Calculated properties

## NbWSe$_{4}$ (P$\bar{3}$m1, No. 164)
GFN1-xTB (tight binding) results
volume: 18.3 Å³ per atom

## ordered Cd$_{1.5}$Zn$_{1.5}$CTe (Cmm2, No. 35)
DFT-PBE results
volume: 20.8 Å³ per atom

## cubic Laves phase NaAu$_{2}$, at 2.5 GPa
DFT-PBEsol results
volume: 19.6 Å³ per atom
measured: NaAu2 (Fd-3m) at ambient pressure: volume 20.16 Å³/atom (diffraction)

## MgGe$_{3}$Zn$_{2}$O$_{6}$ (P3m1, No. 156)
DFT-PBE results
volume: 15.7 Å³ per atom

## LaCuGa$_{2}$ (Cmmm, No. 65), at 9 GPa
DFT-r2SCAN results
volume: 18.6 Å³ per atom

## ZrTa3Nb4N8 (P3m1), at 3 GPa
MACE-MPA-0 (machine-learned potential) results
volume: 10.9 Å³ per atom

## HfF$_{2}$I$_{2}$ (Cmmm, No. 65), +0.8% uniaxial strain along [100]
SevenNet-l3i5+D3(BJ) (machine-learned potential) results
volume: 31.4 Å³ per atom

## SiPBr (Ima2, No. 46)
PET-MAD-S 1.6+D3(BJ) (machine-learned potential) results
remark: doubtful: it relaxed to a cell whose proportions differ from the given one's by over 8%
volume: 27.6 Å³ per atom

## cubic germanium monotelluride
rSCAN results
volume: 26.6 Å³ per atom
measured: volume 27.27 Å³/atom (diffraction)

## InZnBiS4 (I-4), at 0.5 GPa
DFT-PBE results
volume: 26.7 Å³ per atom

## Au2AlSn (P-6m2), -1.5% uniaxial strain along [0001]
SCAN results
volume: 20.0 Å³ per atom

## yttrium orthotantalate (YTaO$_{4}$) (P$\bar{4}$m2, No. 115)
PET-MAD-S 1.6+D3(BJ) (machine-learned potential) results
volume: 11.2 Å³ per atom
measured: YTaO4 (P2/c): volume 12.22 Å³/atom (diffraction)

## La$_{4}$N$_{3}$F$_{3}$ (P2/m, No. 10), -4.5% biaxial strain in the (001) plane
DFT-r2SCAN results
volume: 17.1 Å³ per atom

## Ta$_{2}$Nb$_{2}$VN$_{5}$ (C2/m, No. 12)
PET-OMAD-S (machine-learned potential) results
volume: 10.1 Å³ per atom

## Au$_{2}$CuSn$_{3}$ (C2/m, No. 12), +0.5% biaxial strain in the (001) plane
DFT-PBE results
volume: 22.4 Å³ per atom

## Sb$_{2}$STe$_{2}$ (R3m, No. 160), +2.25% biaxial strain in the (0001) plane
SevenNet-0+D3(BJ) (machine-learned potential) results
volume: 29.1 Å³ per atom

## LaY$_{5}$Al$_{2}$O$_{12}$ (Cm, No. 8)
DFT-PBEsol results
volume: 13.2 Å³ per atom

## Ba$_{8}$FeRh$_{4}$ (Pm$\bar{3}$m, No. 221)
DFT-PBE results
volume: 34.9 Å³ per atom

## WAl$_{5}$ (P6$_{3}$22, No. 182)
DFT-PBE results
volume: 15.5 Å³ per atom

## RuCo (Pm$\bar{3}$m, No. 221)
DFT-PBEsol results
volume: 12.0 Å³ per atom

## cubic BaTiO3 (Pm-3m), +2% uniaxial strain along [001]
PET-MAD-S 1.6+D3(BJ) (machine-learned potential) results
volume: 12.7 Å³ per atom
measured: unstrained BaTiO3 (Pm-3m): volume 13.14 Å³/atom (298 K, diffraction)

## yttrium orthoniobate (YNbO$_{4}$) (P$\bar{4}$m2, No. 115), at 20 GPa
SCAN results
volume: 10.6 Å³ per atom
measured: YNbO4 (C2/c) at ambient pressure: volume 12.36 Å³/atom (diffraction)

## CuScSiO$_{4}$ (I2$_{1}$2$_{1}$2$_{1}$, No. 24), at 3 GPa
DFT-r2SCAN results
volume: 11.2 Å³ per atom

## wurtzite MgS (P63mc)
PET-OMAD-S (machine-learned potential) results
volume: 22.5 Å³ per atom
measured: MgS (Fm-3m): volume 17.61 Å³/atom (diffraction)